1. spinel Al₂ZnS₄, +1.6% uniaxial strain along [110], other dimensions held: DFT (PBE) ⟨dNN⟩ 2.386 Å, smallest first-neighbour distance of aluminum 2.432 Å, maximum first-shell Al–neighbour separation r_max 2.447 Å
2. Sn2S2TeSe [P3m1]: PBE+D3(BJ) DOS within ~0.4 eV of EF 0.259 states/eV per atom
3. AlGaB₃N₅ [R3m], -0.75% biaxial strain in the (11-20) plane: DFT (PBEsol) (remark: doubtful) me* 0.44 m_0
4. Cs2NaCoF6 [Fm-3m]: DFT (PBEsol) mass density 4.751 g/cm³, ⟨dNN⟩ 2.209 Å, lattice constant a 8.642 Å
5. LaLuTa2O8 [C2], -1.2% biaxial strain in the (100) plane: DFT (PBEsol) lattice constant a 7.013 Å, b 10.93 Å, cell length c 5.014 Å, mass density 8.929 g/cm³, ⟨dNN⟩ 1.975 Å, smallest first-neighbour distance of oxygen 1.864 Å
6. Ti₂ZrHfO₈ [Cm], -1% uniaxial strain along [010]: DFT (r2SCAN) elastic strain energy 0.906 meV/atom, uniaxial tensile stress (negative in compression) -2.174 GPa
7. Al₄MoTi [F222]: vdW-DF2 net magnetization 0.0 Bohr magnetons per atom
8. InGaSe2 [R3m]: HSE06@PBE theoretical band gap Eg 0.8 eV
9. zincblende ZnS, +0.75% uniaxial strain along [111]: PBE+D3(BJ) V/N 19 Å³/atom; vs experiment: unstrained ZnS (F-43m): volume = 19.09 Å³/atom (diffraction)
10. Na₂H₄NiSe₂O₁₀ [P1̄]: mBJ net magnetization 0.1 Bohr magnetons per atom
11. boehmite (HAlO₂) [Cmc2₁]: PBE+D3(BJ) lattice constant a 2.875 Å, b 11.91 Å, cell length c 3.721 Å, mass density 3.126 g/cm³, ⟨dNN⟩ 1.450 Å, maximum first-shell O–neighbour separation r_max 1.958 Å; vs experiment: a = 2.876, b = 12.24, c = 3.709 Å (diffraction, on the paper's own axes); HAlO2 (diaspore, Pnma): density = 3.378 g/cm³ (298 K, X-ray density)
12. Au2FI [Amm2]: r²SCAN+rVV10 DOS at the Fermi level 0.482 states/eV per atom, average electron speed at the Fermi level 2.937 10⁵ m/s
13. marcasite-type RuAs2 [Pnnm]: DFT (PBEsol) V/N 17 Å³/atom; vs experiment: volume = 16.61 Å³/atom (diffraction)
14. Cd2AsCl [R-3m]: PET-OMat-S (machine-learned potential) V/N 25 Å³/atom
15. Cd₂SSe [P4̄m2]: Stillinger-Weber (force field) G_VRH 35.94 GPa, E_Hill 89.14 GPa, elastic constant C11 107.6 GPa, elastic constant C12 26.47 GPa, elastic constant C13 37.36 GPa, elastic constant C33 96.96 GPa
16. MgO [Fm-3m]: r²SCANh theoretical band gap Eg 6.5 eV; vs experiment: band gap = 8.0 eV (rock-salt, approximate value)